With HISS, we obtain for Y6SbP2Se3 (space group P-1) a density of states within about 0.4 eV of the Fermi level of 0.262 states/eV per atom.
Calculations on silicon replacing aluminum (Si_Al) (12-fold site) in IrCuAl2 (space group Cmme) (substituted fraction x = 1/24) with r²SCAN yield a density of states within about 0.4 eV of the Fermi level of 0.133 states/eV per atom.
With SCAN+rVV10, we obtain for cubic HfV2O7 (space group Pa-3) (remark: doubtful: it includes the strain energy of another functional's geometry) a formation energy of -2.99 eV/atom.
With HSE, we obtain for the δ-LiAlO2(110) surface (5.5-Å-thick slab) a theoretical smallest direct gap of 5.385 eV.
Calculations on ZrPd5As (space group P4/mmm) with r²SCAN yield a lattice constant a of 4.029 Å and a lattice constant c of 7.053 Å.
With HSE, we obtain for the (11-20) surface of CuSiAsS (space group R3m) (9.4 Å film) an electron affinity of 4.71 eV.
Calculations on the Mg2MnPd3(10-10) surface (space group P-3m1) (3.8-Å-thick slab) with r²SCAN (remark: not the ground state) yield a work function of 3.98 eV.
Calculations on tungsten replacing tantalum (W_Ta) in BaTa2O6 (space group C2/m) (substituted fraction x = 1/12) with r²SCAN (remark: doubtful: two programs disagree under PBEsol) yield a largest spin moment on one atom of 0.416 μB.
With GGA-PBEsol, we obtain for a neutral Ba interstitial in BaIrAlO6 (space group P312) (54-atom cell, from the pure elements) (remark: doubtful) a formation energy of -4.00 eV.
Calculations on Zr5TiN6 (space group P-6) with MS0 yield a volume of 12.7 Å³/atom.
Calculations on the BeCdO2(110) surface (space group I-42d) (8.2-Å-thick slab) with optB86b-vdW yield an ionization potential of 5.99 eV.
Calculations on Bi2S2Te (space group R-3m) with OFR2 (remark: doubtful) yield a hole mass (harmonic mean over directions) of 1.749 m_e.
With PET-MAD-S 1.6 (machine-learned potential), we obtain for indium replacing germanium (In_Ge) in La4GeAs2 (space group I-42d) (substituted fraction x = 1/4) a substitution energy of 1.42 eV.
With GGA-PBEsol, we obtain for Mg4Zn3CdTe8 (space group C2) a hole mass (harmonic mean over directions) of 0.289 m_e and an energy of mixing from MgZnTe2 and MgCdTe2 in the I-42d structure of 2.697 meV/atom.
With HSE, we obtain for the TlMnSbI6(11-20) surface (space group P312) (3.8-Å-thick slab) an ionization potential of 6.40 eV.
With GGA-PBEsol, we obtain for Zn substituting for Pd (next to 2 Au and 10 Pd) in Pd7Au (space group Fm-3m) (1 in 28) a density of states within about 0.4 eV of the Fermi level of 1.433 states/eV per atom.
With HISS, we obtain for a neutral Sn-on-Se antisite (next to 2 Ge and 1 Sn) in a sheet of Ge6SnSe8 (30-atom cell) a theoretical widest gap near the Fermi level of 0.877 eV and a theoretical gap between filled and empty levels of 0.877 eV.
With HSE, we obtain for S substituting for Se in CsCuZnSe2 (space group Cmme) (12.5% S) a lattice constant a of 6.301 Å, a lattice constant b of 14.27 Å, a lattice constant c of 6.256 Å, a mean distance from the doped site to its 3 nearest neighbours of 2.309 Å and a change in volume per atom of -1.204 %.
Calculations on Sb substituting for P in H6PNO4 (space group I-42d) (1 in 4) with vdW-DF-cx (remark: doubtful: it includes the strain energy of another functional's geometry) yield a substitution energy of 5.03 eV.
With HISS, we obtain for the LuAgTe2(100) surface (space group P-421m) (10.3-Å-thick slab) a theoretical smallest direct gap of 1.655 eV.
With GGA-PBEsol, we obtain for MgCe2Cu2 (space group P4/mbm) a magnetic moment of 0.13 μB/atom.
Calculations on a neutral gallium monovacancy (V_Ga) (site 6 of 6) in Ga6AlPAs6 (space group R3m) (42-atom cell, chemical potentials of the pure elements) with SevenNet-0 (machine-learned potential) yield a formation energy of 2.17 eV.
Calculations on sulfur replacing phosphorus (S_P) in Ti8C3P2N3 (space group P-3m1) (with 25% sulfur) with MS-PBEl yield a density of states within about 0.4 eV of the Fermi level of 0.301 states/eV per atom.
With LDA, we obtain for sulfur replacing bromine (S_Br) in PdSe6Br2 (space group P-1) (substituted fraction x = 1/6) (remark: doubtful: the moment doesn't fit the electron count, so bands are partly filled on this k-mesh) a theoretical widest gap near the Fermi level of 0.383 eV and a theoretical gap between filled and empty levels of 0.000 eV.
With r²SCAN, we obtain for In3Al5PAs7 (space group Pm) a lattice constant a of 7.114 Å, a lattice constant b of 4.109 Å and a lattice constant c of 13.61 Å.
Calculations on cadmium replacing zinc (Cd_Zn) (next to 5 Ir, 1 Sr and 4 Zn) in SrIr5Zn7 (space group C2) (substituted fraction x = 1/14) with HSE yield a density of states within about 0.4 eV of the Fermi level of 0.365 states/eV per atom.
With HSE, we obtain for RbHg2InTe4 (space group I222) a formation energy of -0.54 eV/atom.
With r²SCAN, we obtain for neutral hydrogen at an interstitial site (H_i) in In3Ga3AlSb7 (space group Cm) (42 atoms per supercell) a largest shift of a host atom of 0.538 Å.
Calculations on MoRu2Co (space group P-6m2) with HISS (remark: doubtful: the run may have ended in a false, metastable or unconverged electronic or spin state) yield a magnetic moment of 0.85 μB/atom.
With r²SCAN, we obtain for Fe2NiGa (space group F-43m) a volume of 11.7 Å³/atom. Measurements on Fe2NiGa (Fm-3m) find a volume of 12.07 Å³/atom (diffraction).
With HSE, we obtain for the Ba2MgAl2As4(010) surface (space group C2/m) (4.0-Å-thick slab) a theoretical smallest direct gap of 1.952 eV.
Calculations on a sheet of LaH2Cl (space group R-3m) (3 layers) with r2SCAN+D4 (remark: doubtful: the cell may not be fully relaxed) yield a cleavage energy of 0.17 J/m2.